Calculated properties

ordered Cd0.6Hg0.4Te [Imm2, #44] / MGGAC / calculated band gap 1.28 eV
Al2W [Cmcm, #63], at 3 GPa / r2SCAN+rVV10+SOC / calculated band gap 0.00 eV
BaCsBr3 [R-3c, #167] / PET-OMAD-S (machine-learned potential) / volume 44.6 Å³/atom
WHfSi2C4 [P3m1, #156] / PBEsol (remark: doubtful: the cell is unstable against strain in DFT) / elastic constant C11 325.8 GPa / elastic constant C12 109.1 GPa / elastic constant C13 134.2 GPa / elastic constant C33 405.4 GPa / elastic constant C44 -18.58 GPa
VW3Hf2C6 [P3m1, #156] / SG4 / volume 10.6 Å³/atom
brownmillerite barium indium oxide, -1.2% uniaxial strain along [100] / vdW-DF3-opt2 / calculated band gap 0.90 eV; vs expt.: Ba2In2O5 (Ima2): optical gap = 2.94 eV (at an unstated temperature, by diffuse reflectance spectroscopy, on a polycrystal)
Ga4BAs5 [R3m, #160], +1% uniaxial strain along [11-20] / r2SCAN+D4 / energy relative to the unstrained cell 0.818 meV/atom / uniaxial stress, positive in tension 1.254 GPa
Sn2GeSiO8 [Cmmm] / PET-OMAD-S (machine-learned potential) / bulk modulus 221 GPa
IrTl4O4 [C2/m, #12] / r²SCAN / formation energy -0.70 eV/atom
V3HfCN3 [Amm2, #38], on the lattice of HfNb3CN3 / HISS / calculated band gap 0.00 eV
ordered Sn0.3Si0.7 [I-4m2, #119], at 1.5 GPa / LDA / volume 23.0 Å³/atom
FeCo2Pd [P4mm] / AM05 / net magnetic moment 1.60 μB/atom